Relaxed structures from a DFT study of Fe on Al's site in AlN (P63mc)

They can include metastable forms and reference structures, such as a clean host or a free molecule. Learned potentials proposed many of the starting structures, and made any amorphous part.

A periodic cell (Al31FeN32, charge -3, atomic moments summing to 2.3 μB), relaxed in r2SCAN with forces of up to 0.17 eV/Å left:
64
Lattice="7.7677 2.6908 -4.9791 -1.5535 8.0724 -4.9791 7.7677 2.6908 4.9791" pbc="T T T"
N 7.795 9.796 -7.985
N 4.642 9.858 -8.025
Al 6.208 8.965 -7.451
Al 3.077 8.982 -7.438
N 4.626 6.298 -5.557
N 7.733 6.396 -5.619
N 6.18 8.983 -5.566
N 9.359 8.94 -5.546
N 3.084 8.992 -5.538
N 10.917 11.642 -5.547
Al 9.287 7.088 -4.959
Al 3.064 7.2 -4.968
Al 6.216 7.168 -4.99
Al 7.778 9.842 -5.037
Al 4.633 9.868 -4.963
Al 10.877 9.865 -4.959
Al 12.486 12.629 -4.959
Al -0.09 7.287 -4.932
Fe 8.142 4.265 -4.664
N 7.765 9.833 -3.154
N 1.558 4.466 -3.078
N 4.636 4.489 -3.082
N 3.112 7.172 -3.063
N 6.197 7.193 -3.081
N 12.412 7.2 -3.081
N 4.678 9.871 -3.078
N 10.859 9.875 -3.055
N 13.953 9.867 -3.082
N 10.948 4.495 -3.006
N 9.318 7.196 -3.046
N 7.682 4.533 -2.766
Al 9.292 3.603 -2.595
Al -0.012 3.568 -2.465
Al 3.098 3.571 -2.495
Al 6.176 3.583 -2.465
Al 1.572 6.241 -2.455
Al 4.667 6.274 -2.488
Al 7.752 6.312 -2.465
Al 10.874 6.285 -2.472
Al 3.147 8.971 -2.456
Al 6.224 8.984 -2.495
Al 9.296 8.988 -2.459
Al 12.414 8.977 -2.472
N 1.758 0.778 -0.855
N 3.123 3.603 -0.606
N 6.17 3.574 -0.56
N 9.351 3.57 -0.609
N 13.863 6.248 -0.639
N 4.663 6.276 -0.586
N 7.757 6.323 -0.56
N 10.845 6.3 -0.587
N 6.208 8.946 -0.606
N 9.29 8.978 -0.559
Al 7.766 4.485 -0.101
Al 10.9 4.486 -0.058
Al 2.964 1.814 0.047
Al 4.645 4.484 0.011
Al 6.206 7.188 0.011
Al 9.306 7.197 0.016
Al 12.435 7.176 -0.011
N 7.755 4.491 1.819
N 10.901 4.503 1.825
Al 9.326 3.585 2.356
Al 6.225 3.607 2.514

A periodic cell (Al31FeN32, charge +1, net moment 4 μB), relaxed in HSE06:
64
Lattice="7.7677 2.6908 -4.9791 -1.5535 8.0724 -4.9791 7.7677 2.6908 4.9791" pbc="T T T"
N 4.657 9.858 -8.052
N 7.766 9.857 -8.051
Al 3.102 8.96 -7.46
Al 6.213 8.963 -7.458
N 4.657 6.28 -5.562
N 3.114 8.972 -5.562
N 6.213 8.976 -5.56
N 9.322 8.974 -5.562
N 10.87 11.656 -5.563
N 7.766 6.311 -5.538
Al 4.631 4.498 -4.967
Fe 7.768 4.484 -4.989
Al 3.101 7.178 -4.973
Al 6.187 7.194 -4.967
Al 9.344 7.194 -4.966
Al 4.664 9.869 -4.977
Al 7.768 9.864 -4.975
Al 10.872 9.867 -4.97
Al 12.423 12.527 -4.966
N 1.543 4.479 -3.071
N 4.648 4.489 -3.073
N 7.769 4.484 -3.104
N 10.881 4.49 -3.072
N 3.103 7.177 -3.074
N 6.204 7.183 -3.073
N 9.327 7.182 -3.073
N 12.432 7.174 -3.071
N 4.659 9.877 -3.071
N 7.766 9.873 -3.067
N 10.875 9.865 -3.072
N 13.985 9.862 -3.071
Al 3.097 3.586 -2.482
Al 6.162 3.559 -2.492
Al 9.371 3.558 -2.488
Al 1.557 6.273 -2.481
Al 4.651 6.283 -2.479
Al 7.766 6.337 -2.492
Al 10.879 6.281 -2.478
Al 3.113 8.967 -2.482
Al 6.21 8.978 -2.483
Al 9.326 8.978 -2.481
Al 12.426 8.97 -2.484
N 1.581 0.881 -0.554
N 3.111 3.59 -0.582
N 6.222 3.594 -0.601
N 9.314 3.591 -0.597
N 4.658 6.279 -0.581
N 7.765 6.268 -0.6
N 10.868 6.275 -0.581
N 13.953 6.263 -0.559
N 6.214 8.964 -0.583
N 9.322 8.961 -0.582
Al 3.137 1.807 0.015
Al 4.662 4.492 0.002
Al 7.768 4.484 0.009
Al 10.876 4.484 0.004
Al 6.208 7.169 0.002
Al 9.32 7.17 0.003
Al 7.77 9.834 0.015
N 7.765 4.485 1.918
N 10.867 4.482 1.911
Al 6.209 3.589 2.487
Al 9.322 3.587 2.485
Al 7.763 6.281 2.487

A periodic cell (Al31FeN32, net moment 5 μB), relaxed in HSE06 with forces of up to 0.13 eV/Å left:
64
Lattice="7.7677 2.6908 -4.9791 -1.5535 8.0724 -4.9791 7.7677 2.6908 4.9791" pbc="T T T"
N 4.658 9.867 -8.052
N 7.768 9.865 -8.051
Al 3.107 8.967 -7.461
Al 6.213 8.972 -7.461
N 4.66 6.278 -5.562
N 7.767 6.346 -5.585
N 3.116 8.967 -5.563
N 6.211 8.978 -5.564
N 9.324 8.977 -5.564
N 10.869 11.653 -5.564
Al 4.643 4.486 -4.971
Fe 7.767 4.485 -4.973
Al 0.004 7.162 -4.971
Al 3.106 7.175 -4.974
Al 6.204 7.188 -4.971
Al 9.328 7.188 -4.971
Al 4.661 9.867 -4.971
Al 7.767 9.865 -4.973
Al 10.873 9.866 -4.971
Al 12.421 12.544 -4.97
N 1.556 4.487 -3.075
N 4.658 4.485 -3.072
N 10.874 4.484 -3.071
N 3.108 7.176 -3.075
N 6.212 7.177 -3.072
N 9.319 7.175 -3.073
N 12.421 7.179 -3.075
N 4.66 9.863 -3.074
N 7.767 9.861 -3.076
N 10.874 9.866 -3.072
N 13.975 9.871 -3.076
N 7.765 4.484 -3.003
Al 3.105 3.587 -2.483
Al 6.201 3.581 -2.471
Al 9.33 3.581 -2.472
Al 1.556 6.278 -2.484
Al 4.66 6.278 -2.483
Al 7.766 6.29 -2.473
Al 10.872 6.277 -2.482
Al 3.108 8.967 -2.483
Al 6.214 8.971 -2.484
Al 9.322 8.969 -2.483
Al 12.427 8.97 -2.483
N 1.612 0.863 -0.605
N 3.105 3.588 -0.583
N 6.206 3.587 -0.573
N 9.323 3.586 -0.575
N 13.922 6.245 -0.605
N 4.658 6.279 -0.584
N 7.763 6.284 -0.575
N 10.863 6.276 -0.584
N 6.213 8.97 -0.584
N 9.326 8.962 -0.585
Al 3.121 1.796 0.009
Al 4.655 4.488 0.007
Al 7.764 4.486 0.002
Al 10.875 4.485 0.006
Al 6.208 7.177 0.006
Al 9.318 7.175 0.007
N 7.766 4.485 1.908
N 10.879 4.487 1.904
Al 6.207 3.585 2.483
Al 9.326 3.584 2.482
Al 7.766 6.285 2.482

A periodic cell (Al31FeN32, charge -1, net moment 4 μB), relaxed in HSE06:
64
Lattice="7.7677 2.6908 -4.9791 -1.5535 8.0724 -4.9791 7.7677 2.6908 4.9791" pbc="T T T"
N 4.658 9.872 -8.051
N 7.769 9.864 -8.047
Al 3.109 8.975 -7.459
Al 6.211 8.975 -7.462
N 4.658 6.278 -5.561
N 7.762 6.414 -5.596
N 3.126 8.967 -5.562
N 6.205 8.992 -5.566
N 9.337 8.98 -5.562
N 10.871 11.638 -5.564
Fe 7.764 4.49 -4.979
Al 0.013 7.169 -4.976
Al 3.104 7.174 -4.977
Al 6.213 7.193 -4.977
Al 9.314 7.183 -4.975
Al 4.659 9.872 -4.972
Al 7.772 9.86 -4.977
Al 10.876 9.864 -4.969
Al 12.417 12.557 -4.978
N 1.559 4.486 -3.074
N 4.656 4.486 -3.074
N 10.88 4.484 -3.071
N 3.106 7.174 -3.077
N 6.209 7.182 -3.07
N 9.319 7.18 -3.07
N 12.414 7.184 -3.084
N 4.66 9.858 -3.083
N 7.766 9.852 -3.084
N 10.872 9.87 -3.067
N 13.967 9.873 -3.078
N 7.771 4.498 -2.915
Al -0.005 3.596 -2.475
Al 3.107 3.587 -2.484
Al 6.221 3.6 -2.476
Al 9.319 3.593 -2.473
Al 1.555 6.276 -2.48
Al 4.662 6.277 -2.49
Al 7.765 6.283 -2.464
Al 10.869 6.278 -2.484
Al 3.11 8.967 -2.482
Al 6.212 8.973 -2.482
Al 9.319 8.969 -2.478
Al 12.427 8.969 -2.48
N 1.666 0.817 -0.636
N 3.102 3.582 -0.584
N 6.195 3.587 -0.566
N 9.335 3.579 -0.564
N 13.867 6.205 -0.636
N 4.658 6.277 -0.588
N 7.76 6.297 -0.559
N 10.855 6.271 -0.587
N 9.333 8.946 -0.581
N 6.213 8.968 -0.582
Al 3.105 1.777 0
Al 4.648 4.484 0.005
Al 7.766 4.486 -0.014
Al 10.881 4.481 0.004
Al 6.206 7.18 0.009
Al 9.32 7.168 0.014
Al 12.424 7.162 -0.003
N 7.764 4.486 1.901
N 10.884 4.491 1.896
Al 6.202 3.584 2.492
Al 9.329 3.581 2.492

A periodic cell (Al31FeN32, charge -2, net moment 3 μB), relaxed in HSE06 with forces of up to 0.12 eV/Å left:
64
Lattice="7.7677 2.6908 -4.9791 -1.5535 8.0724 -4.9791 7.7677 2.6908 4.9791" pbc="T T T"
N 4.654 9.861 -8.053
N 7.776 9.852 -8.047
Al 3.103 8.976 -7.454
Al 6.212 8.973 -7.459
N 4.645 6.286 -5.562
N 7.758 6.449 -5.638
N 3.128 8.973 -5.559
N 6.203 8.993 -5.565
N 9.349 8.975 -5.559
N 10.884 11.633 -5.56
Al 0.002 7.197 -4.981
Al 3.096 7.181 -4.978
Al 6.227 7.172 -4.987
Al 9.296 7.159 -4.984
Al 7.779 9.85 -4.978
Al 4.66 9.873 -4.97
Al 10.88 9.863 -4.97
Al 12.43 12.586 -4.984
Fe 7.765 4.484 -4.836
N 1.562 4.484 -3.084
N 4.65 4.486 -3.074
N 10.89 4.483 -3.069
N 3.104 7.176 -3.076
N 6.207 7.183 -3.074
N 9.322 7.184 -3.075
N 12.409 7.192 -3.087
N 4.665 9.859 -3.084
N 7.764 9.851 -3.089
N 10.866 9.871 -3.068
N 13.958 9.874 -3.087
N 7.771 4.483 -2.759
Al -0.008 3.58 -2.481
Al 3.103 3.586 -2.484
Al 6.218 3.591 -2.484
Al 9.322 3.587 -2.477
Al 1.556 6.266 -2.476
Al 4.664 6.276 -2.495
Al 7.767 6.273 -2.484
Al 10.87 6.278 -2.48
Al 3.118 8.972 -2.477
Al 6.213 8.973 -2.484
Al 9.312 8.969 -2.475
Al 12.424 8.972 -2.478
N 1.701 0.811 -0.658
N 13.828 6.199 -0.659
N 3.106 3.587 -0.586
N 6.174 3.575 -0.562
N 9.365 3.562 -0.558
N 4.661 6.278 -0.594
N 7.757 6.319 -0.562
N 10.848 6.276 -0.586
N 9.328 8.948 -0.58
N 6.213 8.97 -0.586
Al 7.77 4.483 -0.081
Al 3.089 1.78 -0.003
Al 4.647 4.484 0.006
Al 10.894 4.482 0.001
Al 6.207 7.187 0.006
Al 9.315 7.172 0.01
Al 12.437 7.165 -0.008
N 7.765 4.485 1.85
N 10.886 4.495 1.89
Al 6.216 3.597 2.498
Al 9.315 3.591 2.496

A periodic cell (Al31FeN32, charge -3, net moment 2 μB), relaxed in HSE06 with forces of up to 0.18 eV/Å left:
64
Lattice="7.7677 2.6908 -4.9791 -1.5535 8.0724 -4.9791 7.7677 2.6908 4.9791" pbc="T T T"
N 7.799 9.794 -7.98
N 4.641 9.852 -8.025
Al 3.073 8.983 -7.433
Al 6.209 8.965 -7.449
N 4.625 6.298 -5.552
N 7.736 6.407 -5.625
N 6.179 8.984 -5.563
N 9.366 8.944 -5.542
N 3.088 8.992 -5.533
N 10.919 11.633 -5.542
Al 9.284 7.094 -4.959
Al 3.062 7.2 -4.967
Al 6.218 7.169 -4.99
Al 7.781 9.838 -5.037
Al 4.634 9.871 -4.964
Al 10.883 9.861 -4.954
Al 12.48 12.63 -4.959
Al -0.088 7.284 -4.927
Fe 8.121 4.279 -4.702
N 7.761 9.836 -3.154
N 1.559 4.463 -3.08
N 4.638 4.489 -3.08
N 3.111 7.172 -3.06
N 6.198 7.192 -3.08
N 12.41 7.203 -3.083
N 4.681 9.872 -3.08
N 13.947 9.867 -3.083
N 10.953 4.492 -3.001
N 9.323 7.198 -3.046
N 10.857 9.876 -3.05
N 7.686 4.532 -2.787
Al 9.295 3.603 -2.593
Al -0.014 3.571 -2.47
Al 3.1 3.572 -2.495
Al 6.182 3.581 -2.471
Al 1.574 6.238 -2.451
Al 4.667 6.274 -2.488
Al 7.757 6.31 -2.471
Al 10.875 6.283 -2.47
Al 3.152 8.971 -2.45
Al 6.223 8.982 -2.495
Al 9.291 8.99 -2.454
Al 12.411 8.978 -2.466
N 1.755 0.78 -0.844
N 3.118 3.602 -0.605
N 6.168 3.577 -0.564
N 9.356 3.567 -0.602
N 13.855 6.243 -0.645
N 4.668 6.274 -0.586
N 7.754 6.322 -0.565
N 10.844 6.3 -0.584
N 6.207 8.951 -0.605
N 9.29 8.973 -0.555
Al 7.768 4.484 -0.109
Al 10.906 4.486 -0.058
Al 4.642 4.481 0.01
Al 6.207 7.192 0.01
Al 9.303 7.194 0.014
Al 12.436 7.174 -0.01
Al 2.969 1.815 0.052
N 7.754 4.492 1.814
N 10.898 4.504 1.825
Al 9.324 3.586 2.363
Al 6.222 3.608 2.511

A periodic cell (Al31FeN32, charge +2, net moment 1 μB), relaxed in HSE06:
64
Lattice="7.7677 2.6908 -4.9791 -1.5535 8.0724 -4.9791 7.7677 2.6908 4.9791" pbc="T T T"
N 4.656 9.857 -8.039
N 7.76 9.861 -8.049
Al 3.093 8.96 -7.454
Al 6.213 8.958 -7.449
N 4.649 6.287 -5.559
N 6.218 8.948 -5.552
N 3.085 8.974 -5.552
N 9.308 8.955 -5.555
N 10.877 11.677 -5.553
N 7.782 6.178 -5.536
Fe 7.759 4.482 -4.983
Al 3.091 7.184 -4.957
Al 4.658 9.861 -4.974
Al 7.762 9.862 -4.969
Al 10.871 9.867 -4.964
Al 4.625 4.53 -4.94
Al 6.166 7.178 -4.946
Al 9.37 7.187 -4.936
Al 12.442 12.502 -4.938
N 7.76 4.483 -3.186
N 1.543 4.48 -3.065
N 4.653 4.489 -3.064
N 10.873 4.492 -3.062
N 3.101 7.178 -3.059
N 6.206 7.179 -3.07
N 9.325 7.179 -3.058
N 12.439 7.171 -3.058
N 4.658 9.878 -3.062
N 7.762 9.875 -3.061
N 10.871 9.867 -3.068
N 13.986 9.86 -3.063
Al 3.098 3.587 -2.477
Al 6.166 3.56 -2.484
Al 9.36 3.559 -2.488
Al 1.553 6.273 -2.478
Al 4.651 6.284 -2.464
Al 7.762 6.329 -2.489
Al 10.883 6.283 -2.466
Al 3.109 8.97 -2.475
Al 6.21 8.975 -2.481
Al 9.322 8.983 -2.476
Al 12.422 8.972 -2.484
N 1.468 0.961 -0.555
N 3.113 3.594 -0.576
N 6.224 3.586 -0.6
N 9.317 3.588 -0.602
N 4.657 6.279 -0.571
N 7.773 6.268 -0.604
N 10.891 6.283 -0.57
N 6.213 8.96 -0.581
N 9.305 8.987 -0.575
N 14.06 6.323 -0.529
Al 3.135 1.835 0.04
Al 4.67 4.492 0.008
Al 7.771 4.482 -0.012
Al 10.872 4.489 0.012
Al 6.212 7.161 0.006
Al 9.322 7.179 0.005
Al 7.745 9.824 0.033
N 7.763 4.484 1.885
N 10.86 4.484 1.921
Al 6.226 3.594 2.445
Al 9.305 3.594 2.441
Al 7.765 6.265 2.44

A periodic cell (Al31FeN32, charge +2, net moment 3 μB), relaxed in HSE06:
64
Lattice="7.7677 2.6908 -4.9791 -1.5535 8.0724 -4.9791 7.7677 2.6908 4.9791" pbc="T T T"
N 4.659 9.862 -8.043
N 7.765 9.858 -8.045
Al 3.099 8.959 -7.456
Al 6.215 8.962 -7.451
N 4.644 6.285 -5.559
N 3.11 8.971 -5.557
N 6.217 8.96 -5.552
N 9.307 8.953 -5.556
N 10.878 11.674 -5.558
N 7.738 6.226 -5.534
Fe 7.774 4.47 -4.995
Al 3.093 7.183 -4.962
Al 4.66 9.866 -4.973
Al 7.763 9.863 -4.966
Al 10.871 9.867 -4.964
Al 4.608 4.525 -4.945
Al 0.001 7.131 -4.947
Al 6.146 7.192 -4.943
Al 9.373 7.181 -4.941
Al 12.436 12.515 -4.941
N 7.769 4.479 -3.156
N 1.538 4.476 -3.062
N 4.645 4.492 -3.063
N 10.882 4.49 -3.068
N 3.099 7.178 -3.062
N 6.202 7.181 -3.064
N 9.322 7.177 -3.066
N 12.428 7.177 -3.065
N 4.66 9.881 -3.059
N 7.765 9.874 -3.058
N 10.87 9.867 -3.071
N 13.981 9.862 -3.065
Al 3.095 3.583 -2.479
Al 6.155 3.561 -2.486
Al 9.381 3.555 -2.486
Al 1.555 6.27 -2.478
Al 4.645 6.286 -2.464
Al 7.762 6.341 -2.482
Al 10.878 6.278 -2.471
Al 3.112 8.969 -2.478
Al 6.211 8.981 -2.477
Al 9.325 8.98 -2.476
Al 12.418 8.974 -2.482
N 3.113 3.587 -0.581
N 6.224 3.591 -0.6
N 9.318 3.588 -0.6
N 4.655 6.281 -0.572
N 7.767 6.266 -0.597
N 10.876 6.28 -0.575
N 6.214 8.972 -0.577
N 9.317 8.97 -0.577
N 1.555 0.911 -0.542
N 13.989 6.335 -0.549
Al 3.15 1.815 0.027
Al 4.664 4.494 0.006
Al 7.771 4.478 -0.001
Al 10.875 4.49 0.009
Al 6.206 7.169 0.004
Al 9.32 7.175 0.003
N 7.769 4.479 1.905
N 10.867 4.483 1.915
Al 6.209 3.6 2.446
Al 7.757 6.267 2.432
Al 9.325 3.589 2.466

A periodic cell (Al31FeN32, charge +3, net moment 2 μB), relaxed in DD-RSH-CAM with forces of up to 0.12 eV/Å left:
64
Lattice="7.7677 2.6908 -4.9791 -1.5535 8.0724 -4.9791 7.7677 2.6908 4.9791" pbc="T T T"
N 4.658 9.857 -8.038
N 7.763 9.858 -8.041
Al 6.213 8.96 -7.446
N 4.647 6.282 -5.557
N 7.769 6.316 -5.571
N 3.098 8.972 -5.563
N 6.22 8.963 -5.554
N 9.31 8.963 -5.56
N 10.875 11.672 -5.564
Fe 7.767 4.484 -5.025
Al 3.094 7.187 -4.956
Al 4.663 9.858 -4.979
Al 7.764 9.861 -4.972
Al 10.874 9.867 -4.963
Al 4.592 4.533 -4.93
Al 6.132 7.208 -4.933
Al 9.399 7.21 -4.929
Al 12.435 12.471 -4.926
N 1.549 4.481 -3.074
N 4.65 4.488 -3.061
N 7.764 4.487 -3.114
N 10.88 4.492 -3.061
N 3.101 7.175 -3.063
N 6.207 7.181 -3.064
N 9.326 7.184 -3.062
N 12.425 7.177 -3.067
N 4.661 9.873 -3.072
N 7.761 9.866 -3.064
N 10.872 9.865 -3.072
N 13.981 9.866 -3.069
Al 9.388 3.549 -2.471
Al 3.095 3.587 -2.475
Al 6.147 3.551 -2.474
Al 1.561 6.271 -2.48
Al 4.649 6.287 -2.466
Al 10.879 6.283 -2.466
Al 7.767 6.355 -2.473
Al 3.118 8.962 -2.484
Al 6.207 8.977 -2.475
Al 9.327 8.985 -2.476
Al 12.422 8.974 -2.483
Al 10.865 11.644 -2.48
N 1.587 0.875 -0.597
N 3.119 3.593 -0.574
N 6.22 3.584 -0.594
N 9.319 3.591 -0.591
N 4.654 6.282 -0.576
N 7.772 6.269 -0.593
N 10.881 6.278 -0.575
N 13.951 6.256 -0.593
N 6.213 8.958 -0.574
N 9.32 8.977 -0.579
Al 3.179 1.843 0.05
Al 4.67 4.503 0.003
Al 7.766 4.481 -0.016
Al 10.88 4.49 0.008
Al 6.203 7.159 0
Al 9.325 7.176 -0.002
Al 7.761 9.776 0.049
N 7.766 4.486 1.9
N 10.872 4.488 1.915
Al 6.209 3.592 2.389
Al 9.321 3.588 2.381
Al 7.764 6.281 2.39

A periodic cell (Al31FeN32, charge +1, net moment 4 μB), relaxed in DD-RSH-CAM with forces of up to 0.16 eV/Å left:
64
Lattice="7.7677 2.6908 -4.9791 -1.5535 8.0724 -4.9791 7.7677 2.6908 4.9791" pbc="T T T"
N 4.653 9.86 -8.053
N 7.774 9.857 -8.05
Al 3.105 8.957 -7.459
Al 6.213 8.973 -7.461
N 4.66 6.278 -5.564
N 7.765 6.336 -5.558
N 3.117 8.968 -5.562
N 6.211 8.975 -5.564
N 9.322 8.974 -5.564
N 10.87 11.655 -5.563
Al 4.631 4.493 -4.97
Fe 7.767 4.484 -5.032
Al 3.107 7.175 -4.971
Al 6.191 7.196 -4.97
Al 9.337 7.195 -4.97
Al 4.664 9.863 -4.974
Al 7.765 9.859 -4.975
Al 10.87 9.868 -4.972
Al 12.418 12.532 -4.97
N 1.547 4.48 -3.073
N 4.647 4.485 -3.072
N 10.885 4.483 -3.071
N 3.107 7.175 -3.073
N 6.206 7.187 -3.073
N 9.322 7.184 -3.075
N 12.421 7.176 -3.071
N 4.66 9.873 -3.072
N 7.769 9.866 -3.071
N 10.873 9.867 -3.074
N 13.977 9.871 -3.071
N 7.767 4.485 -3.005
Al 6.14 3.547 -2.475
Al 9.393 3.546 -2.473
Al 3.094 3.585 -2.482
Al 1.563 6.27 -2.482
Al 4.656 6.28 -2.48
Al 10.871 6.277 -2.482
Al 7.765 6.363 -2.476
Al 3.118 8.964 -2.482
Al 6.21 8.981 -2.482
Al 9.33 8.976 -2.48
Al 12.424 8.971 -2.486
N 1.606 0.865 -0.575
N 3.109 3.587 -0.583
N 6.214 3.591 -0.591
N 9.318 3.589 -0.589
N 4.655 6.281 -0.583
N 7.764 6.276 -0.592
N 10.867 6.277 -0.585
N 13.93 6.251 -0.578
N 6.214 8.967 -0.583
N 9.326 8.96 -0.583
Al 3.136 1.799 0.012
Al 4.654 4.496 0.006
Al 7.766 4.485 0.005
Al 10.879 4.489 0.004
Al 6.201 7.175 0.006
Al 9.325 7.173 0.005
Al 7.777 9.837 0.012
N 7.766 4.485 1.917
N 10.875 4.483 1.908
Al 6.199 3.586 2.478
Al 9.33 3.582 2.476
Al 7.761 6.291 2.477

A periodic cell (Al31FeN32, net moment 5 μB), relaxed in DD-RSH-CAM:
64
Lattice="7.7677 2.6908 -4.9791 -1.5535 8.0724 -4.9791 7.7677 2.6908 4.9791" pbc="T T T"
N 4.659 9.871 -8.053
N 7.768 9.869 -8.051
Al 3.108 8.97 -7.462
Al 6.213 8.973 -7.462
N 4.663 6.276 -5.56
N 7.764 6.348 -5.584
N 3.122 8.967 -5.564
N 6.211 8.984 -5.564
N 9.328 8.977 -5.563
N 10.871 11.649 -5.564
Fe 7.766 4.485 -4.984
Al 0.013 7.161 -4.973
Al 3.107 7.175 -4.975
Al 6.205 7.196 -4.973
Al 9.324 7.19 -4.974
Al 4.662 9.869 -4.972
Al 7.77 9.862 -4.973
Al 10.875 9.866 -4.971
Al 12.416 12.546 -4.974
N 1.556 4.487 -3.076
N 4.658 4.485 -3.072
N 10.874 4.483 -3.074
N 3.105 7.175 -3.076
N 6.213 7.176 -3.072
N 9.316 7.175 -3.074
N 12.416 7.18 -3.077
N 4.659 9.862 -3.076
N 7.765 9.859 -3.076
N 10.871 9.867 -3.071
N 13.971 9.872 -3.076
N 7.767 4.486 -3.008
Al -0.004 3.603 -2.495
Al 3.105 3.587 -2.483
Al 6.206 3.586 -2.467
Al 9.328 3.584 -2.464
Al 1.555 6.278 -2.482
Al 4.659 6.279 -2.485
Al 7.765 6.287 -2.465
Al 10.869 6.276 -2.483
Al 3.108 8.966 -2.484
Al 6.212 8.97 -2.483
Al 9.321 8.968 -2.482
Al 12.425 8.97 -2.482
N 1.614 0.86 -0.606
N 3.103 3.585 -0.582
N 6.206 3.589 -0.57
N 9.325 3.584 -0.568
N 13.92 6.245 -0.607
N 4.659 6.278 -0.586
N 7.761 6.285 -0.567
N 10.862 6.273 -0.586
N 6.214 8.973 -0.581
N 9.33 8.956 -0.584
Al 3.125 1.789 0.004
Al 4.653 4.488 0.006
Al 7.766 4.485 0.005
Al 10.879 4.483 0.005
Al 6.206 7.18 0.007
Al 9.32 7.171 0.008
Al 12.408 7.172 0.006
N 7.764 4.486 1.917
N 10.879 4.488 1.902
Al 6.198 3.582 2.482
Al 9.332 3.581 2.482

A periodic cell (Al31FeN32, charge -1, net moment 4 μB), relaxed in DD-RSH-CAM with forces of up to 0.11 eV/Å left:
64
Lattice="7.7677 2.6908 -4.9791 -1.5535 8.0724 -4.9791 7.7677 2.6908 4.9791" pbc="T T T"
N 7.771 9.862 -8.052
N 4.656 9.868 -8.05
Al 3.109 8.972 -7.457
Al 6.211 8.975 -7.464
N 4.66 6.28 -5.561
N 7.772 6.434 -5.623
N 3.137 8.969 -5.561
N 6.209 8.994 -5.567
N 9.34 8.985 -5.564
N 10.869 11.638 -5.562
Fe 7.761 4.482 -4.988
Al 0.02 7.181 -4.983
Al 3.106 7.177 -4.978
Al 6.223 7.192 -4.985
Al 9.313 7.19 -4.979
Al 4.666 9.871 -4.965
Al 7.774 9.861 -4.976
Al 10.876 9.866 -4.969
Al 12.412 12.556 -4.977
N 1.562 4.49 -3.082
N 4.654 4.485 -3.07
N 10.878 4.483 -3.067
N 3.107 7.175 -3.079
N 6.211 7.178 -3.075
N 9.313 7.173 -3.072
N 12.412 7.184 -3.08
N 7.768 9.85 -3.085
N 4.661 9.858 -3.076
N 10.871 9.867 -3.067
N 13.963 9.876 -3.086
N 7.76 4.475 -2.9
Al -0.005 3.607 -2.489
Al 3.105 3.587 -2.482
Al 6.211 3.589 -2.457
Al 9.315 3.586 -2.467
Al 1.557 6.277 -2.482
Al 4.663 6.277 -2.491
Al 7.76 6.266 -2.469
Al 10.866 6.277 -2.484
Al 3.11 8.966 -2.48
Al 6.215 8.97 -2.484
Al 9.319 8.963 -2.48
Al 12.427 8.969 -2.48
N 1.697 0.827 -0.643
N 3.104 3.586 -0.581
N 6.191 3.585 -0.552
N 9.334 3.579 -0.56
N 13.839 6.204 -0.624
N 4.658 6.28 -0.59
N 7.757 6.297 -0.561
N 10.845 6.27 -0.588
N 9.334 8.947 -0.584
N 6.216 8.976 -0.584
Al 3.123 1.78 0.003
Al 4.647 4.489 0.01
Al 7.765 4.485 -0.009
Al 10.88 4.481 0.005
Al 6.205 7.186 0.004
Al 9.315 7.17 0.009
Al 12.405 7.165 0
N 7.764 4.486 1.909
N 10.888 4.493 1.895
Al 6.198 3.583 2.504
Al 9.336 3.578 2.49

A periodic cell (Al31FeN32, charge -2, net moment 3 μB), relaxed in DD-RSH-CAM with forces of up to 0.16 eV/Å left:
64
Lattice="7.7677 2.6908 -4.9791 -1.5535 8.0724 -4.9791 7.7677 2.6908 4.9791" pbc="T T T"
N 4.656 9.865 -8.057
N 7.775 9.857 -8.051
Al 3.107 8.976 -7.457
Al 6.212 8.976 -7.46
N 4.651 6.283 -5.561
N 7.759 6.476 -5.641
N 3.139 8.968 -5.563
N 6.203 9.003 -5.567
N 9.349 8.984 -5.563
N 10.876 11.628 -5.564
Al 0.013 7.189 -4.986
Al 3.101 7.178 -4.981
Al 6.227 7.185 -4.99
Al 9.298 7.171 -4.989
Al 4.661 9.875 -4.967
Al 7.779 9.853 -4.976
Al 10.881 9.863 -4.97
Al 12.42 12.578 -4.988
Fe 7.765 4.484 -4.847
N 1.564 4.486 -3.083
N 4.652 4.486 -3.076
N 10.885 4.482 -3.072
N 3.105 7.176 -3.079
N 6.208 7.181 -3.076
N 9.319 7.18 -3.078
N 12.405 7.191 -3.087
N 7.765 9.847 -3.089
N 4.663 9.855 -3.084
N 10.868 9.87 -3.069
N 13.956 9.877 -3.087
N 7.769 4.484 -2.742
Al -0.007 3.587 -2.479
Al 3.104 3.586 -2.484
Al 6.219 3.592 -2.474
Al 9.318 3.589 -2.469
Al 1.555 6.269 -2.479
Al 4.664 6.276 -2.495
Al 7.766 6.272 -2.474
Al 10.867 6.276 -2.482
Al 3.115 8.972 -2.479
Al 6.213 8.971 -2.484
Al 9.315 8.966 -2.478
Al 12.425 8.971 -2.478
N 1.725 0.797 -0.662
N 13.805 6.185 -0.663
N 3.104 3.586 -0.586
N 6.172 3.578 -0.555
N 9.361 3.564 -0.553
N 4.661 6.277 -0.595
N 7.754 6.32 -0.555
N 10.839 6.271 -0.589
N 9.337 8.941 -0.583
N 6.214 8.972 -0.586
Al 7.767 4.484 -0.071
Al 3.101 1.775 -0.008
Al 4.645 4.484 0.008
Al 10.891 4.48 0.002
Al 6.206 7.189 0.008
Al 9.313 7.169 0.012
Al 12.426 7.159 -0.011
N 7.765 4.485 1.861
N 10.89 4.495 1.89
Al 6.21 3.594 2.5
Al 9.32 3.588 2.498
